DFT results

Sc₂NiZnSi₂ (Pmm2) was studied in PET-OMat-S (machine-learned potential) (remark: without LO-TO splitting), where its highest Γ-point phonon frequency equals 374 cm-1.
Hg4S3Se (I4/mmm) was studied in r2SCAN meta-GGA (remark: without LO-TO splitting), where its highest Γ-point phonon frequency equals 237 cm-1.
Within MACE-MPA-0 (machine-learned potential), NbW₄Mo (C2/m) (+3% [010] uniaxial strain) (remark: without LO-TO splitting) is found to have a highest Γ-point phonon frequency of 255 cm-1.
In₃GaAl₂N₆ (P3m1) (+1.2% isotropic strain within the (0001) plane) was studied in PET-OMAD-S (machine-learned potential) (remark: without LO-TO splitting), where its highest Γ-point phonon frequency equals 756 cm-1.
K₂Mg₃SiP₄ (C222) was studied in GGA-PBEsol (remark: without LO-TO splitting), where its highest Γ-point phonon frequency equals 426 cm-1.
Within HSE06 hybrid DFT, beta-NiAl ([001], [110] shear strain component = +6.75%) (remark: without LO-TO splitting) is found to have a highest Γ-point phonon frequency of 339 cm-1.
ordered Ba₀.₅Sr₀.₅Te (R-3m) (-1.5% [11-20] uniaxial strain) was studied in GGA-PBEsol (remark: without LO-TO splitting), where its highest Γ-point phonon frequency equals 135 cm-1.
Within HSE06 hybrid DFT, YAgP (P-6m2) (remark: without LO-TO splitting) is found to have a highest Γ-point phonon frequency of 311 cm-1.
Within SevenNet-l3i5 (machine-learned potential), PbVO2H (P4/mmm) (on the lattice of BaVO2H) (remark: without LO-TO splitting) is found to have a highest Γ-point phonon frequency of 438 cm-1.
Within HSE06 hybrid DFT, ordered Ta₀.₅Nb₀.₅RhPtZn (C222) (remark: without LO-TO splitting) is found to have a highest Γ-point phonon frequency of 252 cm-1.
Within PET-OMAD-S (machine-learned potential), half-Heusler HfPtGe (+1.2% [001] uniaxial strain) (remark: without LO-TO splitting) is found to have a highest Γ-point phonon frequency of 181 cm-1.
Within HSE06 hybrid DFT, 1T-PdSe₂ ([0001], [1-100] shear strain component = +2.25%) (remark: without LO-TO splitting) is found to have a highest Γ-point phonon frequency of 248 cm-1. Experimentally, unstrained PdSe2 (orthorhombic puckered pentagonal layered, Pbca) has a highest zone-centre phonon of 271.5 cm⁻¹ (300 K, Raman).
BaHfN2 (P4/nmm) was studied in HSE06 hybrid DFT (remark: without LO-TO splitting), where its highest Γ-point phonon frequency equals 726 cm-1.
WRuAg2 (Cmcm) was studied in r2SCAN meta-GGA (remark: without LO-TO splitting), where its highest Γ-point phonon frequency equals 252 cm-1.
Within r2SCAN meta-GGA, BaAl₂Te₄ (I422) (remark: without LO-TO splitting) is found to have a highest Γ-point phonon frequency of 353 cm-1.
Cd₅SnS₄Se₂ (P-3m1) was studied in PET-OMAD-S (machine-learned potential) (remark: without LO-TO splitting), where its highest Γ-point phonon frequency equals 243 cm-1.
TiZnGa (P-6m2) was studied in optPBE-vdW (remark: without LO-TO splitting), where its highest Γ-point phonon frequency equals 250 cm-1.
Ba₂LaRuO₆ (P-1) (+1% isotropic strain within the (100) plane) was studied in GGA-PBEsol (remark: not the ground state; without LO-TO splitting), where its highest Γ-point phonon frequency equals 721 cm-1.
ordered In₀.₂₅Ga₀.₇₅As (Pmm2) (+1% isotropic strain within the (010) plane) was studied in HSE06 hybrid DFT (remark: without LO-TO splitting), where its highest Γ-point phonon frequency equals 262 cm-1.
SrPd2Au (R-3m) was studied in GGA-PBEsol (remark: without LO-TO splitting), where its highest Γ-point phonon frequency equals 183 cm-1.
Within GGA-PBEsol, CaZr2Ir2 (I4/mmm) (-3% biaxial strain in the (001) plane) (remark: without LO-TO splitting) is found to have a highest Γ-point phonon frequency of 257 cm-1.
Al₄NPAs₂ (I-4) was studied in PET-OMAD-S+D3(BJ) (machine-learned potential) (remark: without LO-TO splitting), where its highest Γ-point phonon frequency equals 597 cm-1.
Within CHGNet 0.3.0 (machine-learned potential), PtS (P42/mmc) (-1.5% uniaxial strain along [100]) (remark: without LO-TO splitting) is found to have a highest Γ-point phonon frequency of 199 cm-1.
TiMoN₂ (Amm2) was studied in GGA-PBEsol (remark: without LO-TO splitting), where its highest Γ-point phonon frequency equals 643 cm-1.